r2SCAN+rVV10 predicts that monoclinic BaYBr$_4$ [C2/c, No. 15] has an energy of formation of -2.19 eV per atom.

r2SCAN+rVV10 gives Tl2PbCl8 [C2/m] an energy of formation of -1.01 eV per atom.

r²SCAN predicts that cubic La$_2$Rh$_6$B [Fm$\bar{3}$m, No. 225] has an energy of formation of -0.62 eV per atom.

r2SCAN+rVV10 predicts that TbPuPBr2 [P3m1] has an energy of formation of -1.90 eV per atom.

r²SCAN gives orthorhombic Y$_4$InSnO [Cmcm, No. 63] an energy of formation of -1.39 eV per atom.

r²SCAN gives tetragonal Ba$_2$In$_4$Ga$_3$Ge [P$\bar{4}$m2, No. 115] an energy of formation of -0.47 eV per atom.

r²SCAN predicts that monoclinic KNaTlF$_5$ [C2/c, No. 15] has an energy of formation of -2.51 eV per atom.

r²SCAN predicts that rhombohedral Sc$_2$AuSe [R$\bar{3}$m, No. 166] has an energy of formation of -1.27 eV per atom.

r²SCAN predicts that orthorhombic Y$_2$Au$_4$Zn$_3$ [Cmce, No. 64] has an energy of formation of -0.63 eV per atom.

r2SCAN+rVV10 predicts that cubic Y$_3$Ag$_3$Bi$_4$ [I$\bar{4}$3d, No. 220] has an energy of formation of -0.56 eV per atom.

r2SCAN+rVV10 gives orthorhombic Ba$_2$CdBi$_2$ [Ibam, No. 72] an energy of formation of -0.95 eV per atom.

r2SCAN+rVV10 gives monoclinic ZrTe$_2$ [C2/m, No. 12] an energy of formation of -0.98 eV per atom. When ZrTe2 (P-3m1) is measured, the formation enthalpy is -294.1 kJ/mol (powder, 298.15 K, fluorine combustion calorimetry).

r2SCAN+rVV10 predicts that trigonal KLiCdSe$_2$ [P3m1, No. 156] has an energy of formation of -1.19 eV per atom.

r2SCAN+rVV10 predicts that rhombohedral K$_4$Ce$_3$TiS$_8$ [R$\bar{3}$m, No. 166] has an energy of formation of -1.96 eV per atom.

r2SCAN+U+rVV10 gives cubic Cs$_2$RbMoBr$_6$ [Fm$\bar{3}$m, No. 225] an energy of formation of -1.59 eV per atom.

r2SCAN+rVV10 predicts that monoclinic Cs$_2$RbBAs$_2$ [C2/c, No. 15] has an energy of formation of -0.53 eV per atom.